- Mg3In2Se6 (C2/m), temperature: 300: r2SCAN c-axis lattice thermal conductivity at 300 K from the Boltzmann transport equation with r2SCAN 1.35 W/mK
- ScCu<sub>2</sub>YTe<sub>4</sub> (P3m1), temperature: 300: r2SCAN+rVV10 c-axis lattice thermal conductivity at 300 K from the Boltzmann transport equation with r2SCAN 2.62 W/mK
- InAuSe<sub>2</sub> (R-3m), temperature: 300: r2SCAN c-axis lattice thermal conductivity at 300 K from the Boltzmann transport equation with r2SCAN 6.11 W/mK
- chalcopyrite SnMgP<sub>2</sub>, temperature: 300: r2SCAN+rVV10 c-axis lattice thermal conductivity at 300 K from the Boltzmann transport equation with r2SCAN 20.40 W/mK
- wurtzite ZnSe (P6<sub>3</sub>mc), temperature: 300, grain: 1: r2SCAN c-axis lattice thermal conductivity at 300 K from the Boltzmann transport equation with r2SCAN 17.51 W/mK; vs lab value: ZnSe (F-43m): thermal conductivity = 19 W/(m K) (300 K)
- ZnMg<sub>2</sub>S<sub>3</sub> (Cmc2<sub>1</sub>), temperature: 300, grain: 20: r2SCAN c-axis lattice thermal conductivity at 300 K from the Boltzmann transport equation with r2SCAN 16.20 W/mK
- AgZnInSe3 (I-42d), temperature: 300: r2SCAN+rVV10 c-axis lattice thermal conductivity at 300 K from the Boltzmann transport equation with r2SCAN 0.94 W/mK
- Cd<sub>2</sub>GeSiP<sub>4</sub> (I-4), temperature: 300: r2SCAN c-axis lattice thermal conductivity at 300 K from the Boltzmann transport equation with r2SCAN 12.20 W/mK